MoFeCa<sub>2</sub>O<sub>6</sub> (space group P4/mmm) was studied in DFT (PBEsol) (remark: doubtful), where its volume equals 11.5 A^3/atom. As measured, MoFeCa2O6 (P21/c) has a volume of 11.52 Å³/atom (diffraction).
Within rVV10, NiPtFe<sub>2</sub>N (space group P4/mmm) (at 5 GPa) is found to have a volume of 11.3 A^3/atom.